Simulation summary

We ran DFT (PBE) on rhombohedral caesium germanium bromide [R3m, #160] ((0001) biaxial strain, ε = +1%) and found that its calculated smallest direct gap is 1.520 eV.

We ran DFT (PBE) on WMoO6 [P4cc] (+0.5% biaxial strain in the (001) plane) and found that its calculated smallest direct gap is 0.711 eV.

We ran MACE-MPA-0 (machine-learned potential) on rhombohedral NbSi4CGe4 [R3m, #160] and found that its volume is 19.3 Å³ per atom.

We ran DFT (PBEsol) on orthorhombic zirconium orthogermanate (ZrGeO4) [Cmmm, #65] (+3% [100] uniaxial strain, lateral dimensions fixed) (remark: without LO-TO splitting) and found that its highest zone-center phonon frequency is 754 cm⁻¹. In the lab, unstrained ZrGeO4 (I41/a) shows a highest zone-centre phonon of 802 cm⁻¹ (powder, Raman spectroscopy).

We ran DFT (PBE) on tetragonal ordered Zr0.5Ti0.5O2 [I-4m2, #119] (under uniaxial strain of -1.5% in the [001] direction) and found that its volume is 13.1 Å³ per atom.

When ScGa2AlO6 [R3] (R3 order with 23% unlike pairs) is calculated with SevenNet-l3i5 (machine-learned potential), the formation energy is -2.51 eV per atom.

We ran DFT (PBEsol) on cubic Na4H3F [Pm-3m, #221] (+1% [110] uniaxial strain, lateral dimensions fixed) and found that its mean distance to the nearest neighbour is 2.373 Å, its shortest distance from H to its first shell of neighbours is 2.373 Å and its longest distance from H to its first shell of neighbours is 2.385 Å.

We ran DFT (PBEsol) on hexagonal zinc telluride [P6_3mc, #186] and found that its shear modulus (Hill average) is 23.68 GPa, its Young's modulus (Hill average) is 61.37 GPa, its elastic constant C11 is 84.33 GPa, its elastic constant C12 is 37.41 GPa and its elastic constant C13 is 27.12 GPa. In experiments on ZnTe (F-43m), the shear modulus is 23.5 GPa. In experiments on ZnTe (zincblende, F-43m), the Young's modulus is 64 GPa (isotropic polycrystal average).

When cubic Rb2PdF6 [Fm-3m, #225] (-3% biaxial (001) strain at constant perpendicular cell length) is calculated with DFT (PBEsol) (remark: without LO-TO splitting), the highest zone-center phonon frequency is 596 cm⁻¹.

When rhombohedral cadmium metastannate (CdSnO3) [R32, #155] (+3% biaxial (11-20) strain at constant perpendicular cell length) is calculated with DFT (PBE) (remark: doubtful), the energy relative to the unstrained cell is 19.89 meV/atom.

We ran HSE06@PBE on monoclinic YGa2AlN4 [Pm, #6] and found that its calculated band gap is 2.54 eV.

When TaCo2 [Fd-3m] (on the lattice of HfCo2) is calculated with DFT (PBE), the mean distance to the nearest neighbour is 2.577 Å and the mean distance from the Ta site to its 16 nearest neighbours is 2.889 Å.

We ran DFT-LDA on α-Sn [Fd-3m] and found that its volume is 34.0 Å³ per atom. In experiments on it, the volume is 34.19 Å³/atom (diffraction).

When tetragonal Cu2ZnGeTe4 [I-42m, #121] is calculated with DFT-LDA (remark: doubtful), the density of states within about 0.2 eV of the Fermi level is 0.085 states/eV per atom.

We ran DFT (PBE) on cubic manganese diselenide (MnSe2) [Pa-3, #205] (ferromagnetic (001) sheets with alternating magnetization) and found that its net magnetic moment is 0.00 μB per atom. In the lab, MnSe2 (P-3m1) shows a saturation moment per atom of 1.3 μB (monolayer, film, approximate, MBE-grown on GaSe-seeded GaAs).

We ran PBE+D3(BJ) on rhombohedral TiReS2Se2 [R3m, #160] and found that its formation energy is -0.72 eV per atom.